Task: estimate the HSE06 result for orthorhombic antiperovskite Sr$_3$SiO (no spin).
Answer: calculated lowest direct bandgap 1.43 eV and density ρ 3.92 g cm⁻³
In the lab, Sr3SiO (Pnma) shows a band gap of 0.84 eV (powder, diffuse reflectance).

Task: estimate the HSE06 result for TlCuO2 (Cmcm).
Answer: calculated lowest direct bandgap 1.73 eV and calculated band gap including spin-orbit coupling 1.23 eV

Task: estimate the HSE06 result for chalcopyrite CdSnP2 (I-42d).
Answer: calculated lowest direct bandgap 1.14 eV and calculated band gap including spin-orbit coupling 1.13 eV
In experiments on CdSnP2 (I-42d), the band gap is 1.17 eV (chalcopyrite, 298 K, direct) and the band gap is 1.15 eV (chalcopyrite).

Q: What does HSE06 give for rhombohedral BaSr$_2$Be$_2$O$_3$TeSe (R3)?
A: The calculated lowest direct bandgap is 3.54 eV, the calculated band gap including spin-orbit coupling is 2.95 eV and the decomposition energy (negative if stable) is 22 meV/atom.